Simulation summary

With hybrid DFT (HSE06), we obtain for CoRh<sub>2</sub>Se<sub>4</sub> in C2/m a largest spin moment on one atom of 1.366 μB.
With rev-vdW-DF2, we obtain for MgAl<sub>2</sub>GeO<sub>6</sub> in P-3m1 ((0001) biaxial strain, ε<sub>∥</sub> = -2.4%, ε<sub>⊥</sub> = 0) (remark: doubtful: the gap is so narrow that the bands may be inverted) a hole mass (harmonic mean over directions) of 1.122 m_e.
With DFT (r2SCAN), we obtain for Na<sub>2</sub>AuCoO<sub>4</sub> in Pm (P = 4 GPa) a largest spin moment on one atom of 1.582 μB.
Calculations on C<sub>18</sub>H<sub>10</sub>F<sub>2</sub>N<sub>2</sub>Se<sub>4</sub> in P-1 with DFT (r2SCAN) yield a density of states within about 0.4 eV of the Fermi level of 0.091 states/eV per atom.
Calculations on C<sub>18</sub>H<sub>12</sub>ClN<sub>3</sub>O<sub>3</sub> in P-1 with SevenNet-0+D3(BJ) (machine-learned potential) yield a volume of 9.8 Å³/atom. Measurements on it find a volume of 10.51 Å³/atom (293 K, diffraction).
Calculations on VS<sub>2</sub>H in R3m with HSE06+D3(BJ) yield a theoretical band gap of 1.33 eV.
With hybrid DFT (HSE06), we obtain for Ag<sub>2</sub>Bi<sub>2</sub>ZrO<sub>4</sub>Se<sub>2</sub> in I4/mmm ((001) biaxial strain, ε<sub>∥</sub> = +1.5%, ε<sub>⊥</sub> = 0) a theoretical band gap of 1.27 eV.
With DFT (r2SCAN), we obtain for Nb<sub>3</sub>Si<sub>2</sub> in P4/mbm a volume of 15.9 Å³/atom.
With r²SCAN+D3(BJ), we obtain for PO<sub>2</sub> in P2<sub>1</sub>/c a hole mass (harmonic mean over directions) of 1.788 m_e, a shear modulus (Hill average) of 30.11 GPa and a Young's modulus (Hill average) of 71.99 GPa.
Calculations on SrCaCu<sub>2</sub>O<sub>4</sub> in I4/mmm with hybrid DFT (HSE06) yield a theoretical band gap of 0.00 eV.
With MS1, we obtain for Zr<sub>2</sub>RuSi<sub>2</sub> in Immm a density of states within about 0.2 eV of the Fermi level of 0.533 states/eV per atom.
With DFT (PBEsol), we obtain for GaBP<sub>2</sub> in R3m (remark: doubtful: the gap is so narrow that the bands may be inverted) a hole mass (harmonic mean over directions) of 0.272 m_e.